First-principles data

compound, symmetry, case, method, cell volume per atom [Å³/atom], measured
Co3NiSi4, No. 146, -, GFN1-xTB (tight binding), 11.7, -
Mg2SiO4, No. 164, -, PBEsol, 10.5, "Mg2SiO4 (Pnma): volume = 10.34 Å³/atom (296 K, diffraction)"
Ca2SnO4, No. 55, -1% uniaxial strain along [001], rigid-ion Morse (force field), 13.1, unstrained Ca2SnO4 (Pbam): volume = 13.02 Å³/atom (diffraction)
L12 LaPd3, Pm-3m, -, PBE, 18.9, volume = 18.85 Å³/atom (diffraction)